orthorhombic KVO3 (potassium vanadium oxide) in Pbcm, No. 57 by DFT-HSE06 => computed direct gap E_g^dir 4.66 eV [expt.: band gap 3.1 eV (powder, 295 K, diffuse reflectance)]
Mn3P2 in P42/nmc by r2SCAN+rVV10 => computed direct gap E_g^dir 0.43 eV
monoclinic MgMo2O7 (magnesium molybdenum oxide) in P21/c, No. 14 by DFT-HSE06 => computed direct gap E_g^dir 5.05 eV
ice VIII (H2O) by r2SCAN0 => computed direct gap E_g^dir 8.94 eV, crystallographic density D_x 1.58 g/cm^3, E_hull (compound itself excluded from the hull) 18 meV per atom [expt.: density 1.5 g/cm³ (ice VIII, 110 K); H2O (ice, P63/mmc): optical gap 7.4 eV (ultraviolet absorption edge)]